Simulation summary

[LAK] Nb₂Zr₃C₅ in I4/mmm, at 10 GPa: calculated band gap = 0.0 eV
[PBE0@PBE] ordered Rb₀.₅Na₀.₅F in R3̄m: calculated band gap = 8.7 eV
[DFT (PBEsol)] SnNiRhMn in F4̄3m, +2% biaxial strain in the (111) plane: calculated band gap = 0.0 eV
[hybrid DFT (HSE06)] magnesium tin nitride (MgSnN₂) in P3m1, at 12 GPa: calculated band gap = 1.1 eV [experiment: MgSnN2 (alloy, Fm-3m) at ambient pressure: band gap 2.3 eV]
[rSCAN] ordered W₀.₅Mo₀.₅SeTe in P6̄m2: calculated band gap = 0.4 eV
[DFT (r2SCAN)] hafnium nickel stannide (HfNiSn) in F4̄3m, on the lattice of HfPdSn: calculated band gap = 0.4 eV [experiment: HfNiSn (F-43m): band gap 0.49 eV (roughly, above 200 K, from the activation of conduction, on a single crystal)]
[GW (G₀W₀@PBE)] AlGaInP₃ in Imm2: calculated band gap = 2.1 eV
[DFT (PBEsol)] NbTe2 in Pa-3, on the lattice of ReTe2: calculated band gap = 0.0 eV [experiment: unstrained NbTe2 (C2/m): band gap 0 eV (a metal, no gap)]
[B3LYP] ordered Sn₀.₅Ge₀.₅Se₀.₅Te₀.₅ in R3m, +1.5% biaxial strain in the (0001) plane (remark: doubtful: the step to a band edge, which was taken from another method's bands, may not hold here): calculated band gap = 0.9 eV
[PW91] Ag₉InSbBi in P3m1: calculated band gap = 0.0 eV
[HSE06@PBE] ZrHfPbSrO₆ in R3m: calculated band gap = 5.1 eV
[HSE06@PBE] diindium trioxide (In₂O₃) in C2/m: calculated band gap = 2.5 eV [experiment: In2O3 (cubic, Ia-3): band gap 2.8 eV]
[GW (G₀W₀@PBE)] cubic barium zirconium oxide, +2.25% shear strain between [001] and [110]: calculated band gap = 4.5 eV [experiment: unstrained BaZrO3 (cubic perovskite, Pm-3m): band gap 5.3 eV]
[HSE06@PBE] ordered InGa₀.₅Al₀.₅O₃ in R3, +2% uniaxial strain along [0001], other dimensions held: calculated band gap = 3.7 eV
[HSE06@PBE] ordered MoS₀.₇₅SeTe₀.₂₅ in Pm: calculated band gap = 1.0 eV
[GW (G₀W₀@PBE)] Fe₂Zr₂AsI in R3m, at 5 GPa: calculated band gap = 0.5 eV
[DFT (PBEsol)] ordered Hf₀.₂₅Zr₀.₇₅O₂ in I4̄2m, +2% uniaxial strain along [110], other dimensions held: calculated band gap = 4.0 eV
[PW91] ordered GaP₀.₂₅As₀.₂₅Sb₀.₅ in Cm, +1.6% biaxial strain in the (001) plane: calculated band gap = 0.0 eV
[non-SCC DFTB (tight binding)] w-BN in P63mc, -1% uniaxial strain along [0001]: calculated band gap = 8.7 eV [experiment: unstrained BN (phase not stated): band gap 6.4 eV (300 K, indirect)]
[vdW-DF-cx] Ga₃InN₃Sb in P3m1, +2% biaxial strain in the (0001) plane: calculated band gap = 0.0 eV
[DFT (PBE)] lutetium(III) phosphate (LuPO₄) in I4₁/amd, on the lattice of LaPO4 (remark: doubtful): calculated band gap = 4.4 eV
[DFT (PBEsol)] WNbCO in Pmma: calculated band gap = 0.0 eV
[RPBE] barium silicide (BaSi₂) in P6/mmm: calculated band gap = 0.0 eV [experiment: BaSi2 (orthorhombic): band gap 1.3 eV (polycrystal, resistivity vs temperature)]
[LAK] HfSnPb₂O₆ in P4/mmm, on the lattice of Pb2SnTiO6: calculated band gap = 3.3 eV